Computed values

PBEsol predicts that orthorhombic SnSrRu$_{2}$O$_{6}$ in Imm2 has a magnetic moment of 0.2 μB/atom. HSE03 gives trigonal CdCo$_{3}$O$_{4}$ in P3m1 (remark: not the ground state) a largest spin moment on one atom of 2.517 μB. LDA predicts that orthorhombic MgCdGa$_{2}$Al$_{2}$O$_{8}$ in Imm2 (-2% uniaxial strain along [100]) has a computed band gap of 2.7 eV. r2SCAN predicts that orthorhombic perovskite cadmium titanate in Pnma (remark: doubtful: it includes the strain energy of another functional's geometry) has an energy relative to the Imma structure of -12.16 meV/atom. HSE06 predicts that monoclinic Mn$_{2}$SeTe in P2/m (+3% uniaxial strain along [001], other dimensions held) has a magnetic moment of 0.0 μB/atom. LDA predicts that rhombohedral InGaS$_{2}$ in R3m has a computed band gap of 0.9 eV. PBE gives rhombohedral Al$_{2}$AsSb in R3m a volume of 27 Å³/atom. LDA gives orthorhombic Sc$_{3}$Al$_{2}$N$_{5}$ in Immm a volume of 10 Å³/atom. PET-OMAD-S (machine-learned potential) gives orthorhombic SnSi$_{3}$Ge$_{4}$ in Amm2 (+2.4% biaxial strain in the (001) plane, other dimensions held) an energy relative to the unstrained cell of 11.86 meV/atom and a mean in-plane stress, positive in tension of 3.275 GPa. optB88-vdW predicts that trigonal YAl$_{4}$BN$_{6}$ in P3m1 (remark: doubtful: it includes the strain energy of another functional's geometry) has a formation energy of -1.4 eV/atom. LDA predicts that AuSbO2 in P4mm (remark: doubtful: the gap is so narrow that the bands may be crossed or inverted) has a computed band gap of 0.0 eV. r2SCAN gives Ba2TiSnO6 in P4/mmm (+1.5% uniaxial strain along [110]) (remark: doubtful) an electron effective mass of 0.74 m_e. MACE-MPA-0 (machine-learned potential) predicts that In2GaAs3 in P3m1 has a volume of 28 Å³/atom. PBE predicts that AlB2-type tantalum diboride has a volume of 9 Å³/atom. As measured, it has a volume of 8.81 Å³/atom (diffraction). PBEsol gives monoclinic ZrHf$_{3}$Si$_{2}$Ge$_{2}$ in Pm a volume of 17 Å³/atom. MACE-MPA-0 (machine-learned potential) gives perovskite potassium nickel trifluoride (remark: not the ground state) a lowest optical phonon at the zone centre (negative if imaginary) of 130.9 cm⁻¹. PBEsol gives AlGaN2 in P4/mmm (+1% uniaxial strain along [110], other dimensions held) (remark: without LO-TO splitting) a highest zone-center phonon of 638 cm-1. MACE-MPA-0 (machine-learned potential) gives Zr2TiSiO8 in Cmmm (-2% uniaxial strain along [100]) an energy relative to the unstrained cell of 4.422 meV/atom and a uniaxial stress, positive in tension of -6.309 GPa. PBEsol gives ferroelectric orthorhombic zirconia (-1% biaxial strain in the (100) plane) a hole mass (harmonic mean over directions) of 2.096 m_e, an energy relative to the unstrained cell of 3.005 meV/atom and a mean in-plane stress, positive in tension of -3.925 GPa. SevenNet-l3i5 (machine-learned potential) predicts that monoclinic In$_{2}$Ga$_{3}$AlN$_{6}$ in Cm has a volume of 13 Å³/atom. PBE predicts that rhombohedral W$_{2}$Fe$_{4}$ZnSn in R$\bar{3}$m (spins alternating (10-10) planes) has a density of 12.03 g/cm³ and a mean distance to the nearest neighbour of 2.518 Å. PBE predicts that tetragonal YCo$_{2}$Pb$_{2}$ in I4/mmm has a density of states within about 0.2 eV of the Fermi level of 0.809 states/eV per atom, a spin polarisation near the Fermi level of 0.79 % and a largest spin moment on one atom of 0.782 μB. PBEsol predicts that cubic LaAlO3 in Pm-3m has a computed band gap of 3.4 eV. In the lab, LaAlO3 (rhombohedral perovskite, R-3c) shows a band gap of 5.5 eV (single crystal, 300 K, VUV optical absorption). SevenNet-0 (machine-learned potential) predicts that HgZn4S5 in R3m (remark: without LO-TO splitting) has a highest zone-center phonon of 304 cm-1. PBEsol predicts that monoclinic Rb$_{2}$Mg$_{8}$YLuSb$_{8}$ in C2/m (-2% biaxial strain in the (001) plane) (remark: doubtful: the gap is so narrow that the bands may be crossed or inverted) has a computed band gap of 0.1 eV. r2SCAN+D3(BJ) gives trigonal BiGaSe$_{2}$Te in P3m1 (at 0.5 GPa) a volume of 27 Å³/atom. PBE0@PBE gives 4H-silicon carbide (+2.4% uniaxial strain along [1-100], other dimensions held) a computed band gap of 3.7 eV. Measurements on unstrained SiC (4H, P63mc) find a band gap of 3.26 eV (300 K). revPBE predicts that CrTiCN in R3m (on the lattice of VTiCN) has a density of states within about 0.2 eV of the Fermi level of 0.593 states/eV per atom, a mean Fermi velocity of 2.945 10⁵ m/s, a spin polarisation near the Fermi level of 43.88 % and a largest spin moment on one atom of 2.236 μB. PBE predicts that trigonal CdHgSSe in P3m1 has a volume of 28 Å³/atom. PBEsol predicts that trigonal Li$_{2}$Ag$_{4}$O$_{3}$ in P$\bar{3}$m1 (at 6 GPa) has a volume of 12 Å³/atom. PBE+D3(BJ) gives trigonal Zn$_{2}$PCl in P3m1 (-2.4% biaxial strain in the (0001) plane) a volume of 21 Å³/atom. PBE gives trigonal SnGe$_{6}$Si in P3m1 (+3% uniaxial strain along [0001]) a computed band gap of 0.0 eV.